Simulation summary

Formula; Space group; System; Functional; Result; measured
monoclinic ordered ZnGeAs₀.₅P₁.₅; C2; -; r2SCAN; maximum directional lattice thermal conductivity at room temperature from the Boltzmann transport equation with r2SCAN 30.42 W/(m K); -
orthorhombic praseodymium monosilicide; Pnma; -; anisotropic Eliashberg theory in r2SCAN; anisotropic Eliashberg Tc (r2SCAN, with any spin-orbit correction) 0.4 K; -
half-Heusler ThRhSb; -; -; HSE06; calculated E_gap 1.19 eV; -
orthorhombic ordered Mg₀.₆Hg₀.₄Se; Imm2; -; r2SCAN; calculated E_gap 1.39 eV; -
Mn2SiO4; I-42d; -; HSE06; calculated E_gap 3.92 eV; -
orthorhombic YZr; Pbcm; -; PBEsol; "ρ 5.59 g/cm3; signed distance to the hull of all other phases (positive above) 45 meV/atom; DOS at the Fermi level 1.16 per eV per atom"; -
trigonal Ta₄MoFe; P-3m1; -; r2SCAN; atomic volume 16.5 A^3/atom; -
pilsenite (Bi₄Te₃); -; -; PBEsol; atomic volume 33.5 A^3/atom; volume = 34.22 Å³/atom (diffraction)
β-NaFeO2-type magnesium silicon nitride; -; -; AMSET without the carriers' screening of phonons (r2SCAN's bands fitted to HSE06's, with spin-orbit coupling); "relative contribution of polar optical phonons to hole scattering in the pure crystal at 900 K 86 %; p-type power factor anisotropy at 900 K (AMSET, best-axis peak over worst-axis value at the same doping) 4.0; AMSET best-axis power factor S²σ at optimal hole doping at 900 K 10.5 μW/(cm K²); AMSET-predicted p-type electrical conductivity at a carrier density of 10¹⁹ cm⁻³ and T = 900 K 3 S/cm; AMSET carrier mobility at a p-type doping level of 10¹⁹ cm⁻³ and T = 900 K 2 cm² V⁻¹ s⁻¹"; -
alpha-tantalum hemicarbide; -; -; the Boltzmann equation for a metal (on r2SCAN's electron-phonon coupling, with PBEsol's spin-orbit correction); "electron MFP at room temperature (r²SCAN, incl. SOC correction if any) 14.0 nm; phonon contribution to the electrical resistivity at room temperature at the r2SCAN level, with any spin-orbit coupling (SOC) correction included 26.74 μΩ-cm; line resistivity at 8 nm linewidth and 300 K (square cross-section, r2SCAN with any spin-orbit coupling correction) 55.1 μΩ-cm; r2SCAN Drude scattering time τ of electrons at room temperature, including any SOC correction 24.6 fs; resistivity anisotropy ρ_max/ρ_min (r2SCAN, with any spin-orbit correction) 1.38; lowest principal value of ρe-ph at room temperature from r2SCAN with any correction for spin-orbit interaction 21.85 μΩ-cm"; -
cubic barium yttrium tantalate; Fm-3m; -; r2SCAN; ΔHf -3.48 eV atom⁻¹; -
orthorhombic Ba₃IrO₅; Immm; (011) slab; r2SCAN; work function φ 1.58 eV; -
wurtzite HgSe; P63mc; -; r2SCAN+rVV10; atomic volume 29.0 A^3/atom; HgSe (F-43m): volume = 28.15 Å³/atom (diffraction)
Y₂CdS₄ thiospinel; -; -; r2SCAN; bulk modulus B 68 GPa; -
Ga4Se3; Pnnm; -; Boltzmann equation in r2SCAN+rVV10; "r2SCAN BTE coherent share of κ_lat at room temperature 13.00 %; average phonon linewidth-to-frequency ratio at room temperature from the Boltzmann transport equation with r2SCAN 3.00 %; average lattice thermal conductivity at room temperature from the Boltzmann transport equation with r2SCAN 1.32 W/(m K)"; -
LiYbPb; P-6m2; -; r2SCAN; "ρ 8.69 g/cm3; signed distance to the hull of all other phases (positive above) -53 meV/atom; cohesive energy (E_coh) 2.73 eV atom⁻¹; DOS at the Fermi level 1.24 per eV per atom"; -